{"formula": "cubic Al12Mn", "sg": "Im-3, cubic", "case": "+1.5% biaxial strain in the (001) plane, other dimensions held", "xc": "HSE06", "density of states within about 0.4 eV of the Fermi level [states/eV per atom]": 0.211}
{"formula": "monoclinic KCN", "sg": "Cc, monoclinic", "case": "at 2 GPa", "experimental value": "KCN (cubic, Fm-3m) at ambient pressure: density 1.52 g/cm³", "xc": "PBEsol", "lattice constant a [Å]": 7.014, "lattice constant c [Å]": 8.000, "density [g/cm³]": 1.812, "mean distance to the nearest neighbour [Å]": 1.699, "shortest distance from N to its first shell of neighbours [Å]": 1.175, "longest distance from N to its first shell of neighbours [Å]": 1.175}
{"formula": "orthorhombic Sr3GeO", "sg": "Pnma, orthorhombic", "case": "-2.4% uniaxial strain along [010]", "experimental value": "unstrained Sr3GeO (Pnma): volume 25.73 Å³/atom (diffraction)", "xc": "PET-OMat-S+D3(BJ) (machine-learned potential)", "volume [Å³ per atom]": 25.1}
{"formula": "tetragonal AlZnRh2Fe2Ti2", "sg": "P-4m2, tetragonal", "xc": "PET-OMat-S (machine-learned potential)", "remark": "without LO-TO splitting", "highest zone-center phonon [cm⁻¹]": 347}